compound & symmetry & system & theory & remark & result & observed \\
\hline
rock-salt strontium sulfide & - & (001) biaxial strain, ε = -1.5% & r²SCAN & - & hole eff. mass (directional harmonic avg.) 0.548 m_e; total energy per atom referenced to zero strain 5.776 meV per atom; average in-plane normal stress (+ tensile, − compressive) -2.205 GPa & - \\
cubic spinel zinc thioaluminate & - & - & r²SCAN & - & electron effective mass 0.39 m_e & - \\
diamond cubic silicon & - & under an applied pressure of 6 GPa & DFT-LDA & - & mean high-frequency relative permittivity 13.17; zero-frequency electronic refractive index (directional average) 3.630; optical birefringence (extraordinary minus ordinary) 0.000 & Si (Fd-3m) at ambient pressure: electronic permittivity 11.7 (from n squared), refractive index 3.42 (infrared) \\
NaNbN$_{2}$ & R$\bar{3}$m, rhombohedral & - & DFT-LDA & - & electron effective mass 0.61 m_e & - \\
AlInSb$_{2}$ & P$\bar{4}$m2, tetragonal & - & MS2 & doubtful: it includes the strain energy of another functional's geometry & formation energy referenced to the F$\bar{4}$3m phases of AlSb and InSb 8.581 meV per atom & - \\
Ga$_{4}$P$_{3}$As & P$\bar{4}$m2, tetragonal & - & HSE06@PBE & - & computed band gap 2.05 eV & GaP0.75As0.25 (alloy, F-43m): band gap 2.12 eV (300 K, indirect, single-crystal epitaxial film, optical measurement) \\
ThCr2Si2-type LaCo$_{2}$Si$_{2}$ & I4/mmm, tetragonal & - & DFT-LDA & - & cell volume per atom 15.2 Å³/atom & volume 16.27 Å³/atom (diffraction) \\
ScCu$_{2}$Si$_{2}$ & I4/mmm, tetragonal & - & r²SCAN & - & average DOS within approximately ±0.2 eV of the Fermi level 0.206 states/eV per atom & - \\
SnGe & F-43m & - & GGA-PBEsol & without LO-TO splitting & highest phonon wavenumber at q = 0 (without LO–TO splitting) 228 cm⁻¹ & - \\
defect chalcopyrite cadmium indium telluride & I$\bar{4}$, tetragonal & - & GGA-PBEsol & - & elastic modulus C$_{33}$ 39.28 GPa; elastic modulus C$_{44}$ 20.27 GPa; ν (Hill average) 0.268; speed of sound (longitudinal, polycrystalline) 2.775 km s⁻¹; transverse acoustic velocity v$_{T}$ in polycrystalline form 1.563 km s⁻¹; elastic Debye temperature θ$_{D}$ 159.0 K & - \\
LiBSiO$_{4}$ & I$\bar{4}$, tetragonal & - & GGA-PBEsol & without LO-TO splitting & highest phonon wavenumber at q = 0 (without LO–TO splitting) 976 cm⁻¹ & - \\
cubic perovskite RbMgF3 & Pm-3m & - & GW (G0W0@PBEsol) & - & computed lowest direct bandgap 11.40 eV & - \\